La$_{2}$TiMnS$_{6}$ (Fm$\bar{3}$m, cubic) by DFT (PBEsol) => cell volume per atom 19.4 Å3/atom
spinel ZnRh$_{2}$O$_{4}$, under biaxial strain of +1% in the (001) plane by CHGNet 0.3.0 (machine-learned potential) => cell volume per atom 11.6 Å3/atom; vs measured: unstrained ZnRh2O4 (Fd-3m): volume = 11.12 Å³/atom (diffraction)
dhcp Pd by DFT (LDA) => cell volume per atom 14.1 Å3/atom; vs measured: Pd (Fm-3m): volume = 14.71 Å³/atom (diffraction)
KAlHf$_{2}$O$_{6}$ (P4/mmm, tetragonal) by DFT (PBEsol) => cell volume per atom 13.0 Å3/atom
ScGa$_{3}$O$_{6}$ (Cm, monoclinic), under biaxial strain of +2% in the (001) plane by DFT (PBEsol) => cell volume per atom 11.5 Å3/atom
Al4PAs3 (Cm), Cm order with 46% unlike pairs by GFN1-xTB (tight binding) => cell volume per atom 21.5 Å3/atom
L12 Fe$_{3}$Pt (Pm$\bar{3}$m, cubic), under biaxial strain of +1.2% in the (001) plane by DFT (PBEsol) => cell volume per atom 12.6 Å3/atom; vs measured: unstrained Fe3Pt (Pm-3m): volume = 14.49 Å³/atom (diffraction)
Ta$_{2}$Nb$_{2}$CN$_{3}$ (Cm, monoclinic) by PET-MAD-S 1.6 (machine-learned potential) => cell volume per atom 11.0 Å3/atom
orthorhombic BaTiO$_{3}$ by DFT (PBE) => cell volume per atom 13.7 Å3/atom; vs measured: volume = 12.85 Å³/atom (diffraction)
TiV$_{4}$Mo (F$\bar{4}$3m, cubic) by DFT (PBE) => cell volume per atom 14.5 Å3/atom
H$_{2}$SO$_{4}$ (P2$_{1}$2$_{1}$2$_{1}$, orthorhombic) by rev-vdW-DF2 => cell volume per atom 10.3 Å3/atom; vs measured: H2SO4 (C2/c): volume = 11.15 Å³/atom (diffraction)
ordered Mg$_{0.5}$Zn$_{0.5}$O (P3m1, trigonal), under biaxial strain of +2% in the (0001) plane by rigid-ion Morse (force field) => cell volume per atom 11.9 Å3/atom
LaTiSc2O6 (R32) by MACE-MPA-0 (machine-learned potential) => cell volume per atom 12.6 Å3/atom
ordered Mg$_{0.25}$Zn$_{0.75}$S (P3m1, trigonal), under biaxial strain of -0.75% in the (0001) plane by DFT (PBE) => cell volume per atom 21.1 Å3/atom
In2SeS (Pm) by rev-vdW-DF2 => cell volume per atom 28.5 Å3/atom
Rb$_{3}$Sb (Fm$\bar{3}$m, cubic), at 2 gigapascals by PBE+D3 => cell volume per atom 37.9 Å3/atom
GaAlAsSb (Pmm2, orthorhombic), uniaxially strained by +2% along [100] by MACE-MPA-0 (machine-learned potential) => cell volume per atom 26.8 Å3/atom
Ta5N6 (P63/mcm), +4.5% biaxial strain in the (10-10) plane by MACE-MPA-0 (machine-learned potential) => cell volume per atom 11.9 Å3/atom; vs measured: unstrained Ta5N6 (P63/mcm): volume = 10.92 Å³/atom (diffraction)
ordered Zr$_{0.5}$Ti$_{0.5}$S$_{2}$ (P$\bar{4}$m2, tetragonal) by DFT (PBEsol) => cell volume per atom 18.8 Å3/atom
BiScO3 (P4mm) by DFT (PBEsol) => cell volume per atom 14.1 Å3/atom; vs measured: BiScO3 (C2): volume = 13.73 Å³/atom (diffraction)
CuBiS$_{2}$ (R$\bar{3}$m, rhombohedral) by DFT (PBEsol) => cell volume per atom 19.1 Å3/atom; vs measured: CuBiS2 (Pnma): volume = 21.85 Å³/atom (diffraction)
Te (Pm$\bar{3}$m, cubic) by DFT (LDA) => cell volume per atom 31.4 Å3/atom; vs measured: Te (P3121): volume = 34.00 Å³/atom (diffraction)
smithsonite (ZnCO3) (R-3c), -1.2% uniaxial strain along [0001] by AM05 => cell volume per atom 9.3 Å3/atom; vs measured: unstrained ZnCO3 (R-3c): volume = 9.39 Å³/atom (diffraction)
ordered Al$_{0.75}$Ga$_{0.25}$N (Pm$\bar{3}$m, cubic), at 4 gigapascals by revPBE => cell volume per atom 8.7 Å3/atom
Sn5Si3 (P3m1) by DFT (PBEsol) => cell volume per atom 28.7 Å3/atom
MgTiO$_{3}$ (Cm, monoclinic) by DFT (r2SCAN) => cell volume per atom 9.8 Å3/atom; vs measured: MgTiO3 (R-3): volume = 10.25 Å³/atom (diffraction)
ordered Sn$_{0.5}$Si$_{0.5}$O$_{2}$ (Cmmm, orthorhombic) by PET-OMAD-S (machine-learned potential) => cell volume per atom 9.9 Å3/atom
GaGeSbTe4 (I-4m2) by PET-MAD-S 1.6 (machine-learned potential) => cell volume per atom 29.4 Å3/atom
t-Se by PBE+D3(BJ) => cell volume per atom 24.2 Å3/atom; vs measured: volume = 27.10 Å³/atom (diffraction)
high-temperature clinoenstatite (MgSiO3) (C2/c), -0.5% biaxial strain in the (010) plane by DFT (PBE) => cell volume per atom 10.4 Å3/atom; vs measured: unstrained MgSiO3 (Pbca): volume = 10.42 Å³/atom (diffraction)
C40 WSi$_{2}$ by PET-MAD-S 1.6 (machine-learned potential) => cell volume per atom 13.3 Å3/atom; vs measured: WSi2 (I4/mmm): volume = 13.48 Å³/atom (diffraction)
SnWO5 (Pmn21) by SevenNet-0 (machine-learned potential) => cell volume per atom 14.6 Å3/atom